| Crystal | Symmetry | Case | Functional | Volume [Å³/atom] | observed |
|---|---|---|---|---|---|
| tetragonal ordered PbS0.5Se0.5 | P4/mmm | at 4 gigapascals | PBEsol | 25.5 | - |
| MgCd2ZnS4 | Pm | - | LDA | 22.0 | - |
| zinc-blende InSb | F-43m | - | LDA | 33.8 | volume 34.12 Å³/atom (diffraction) |
| orthorhombic ordered Ga0.5Al0.5P | Pmn21 | -3% (001) biaxial strain | GFN1-xTB (tight binding) | 21.2 | - |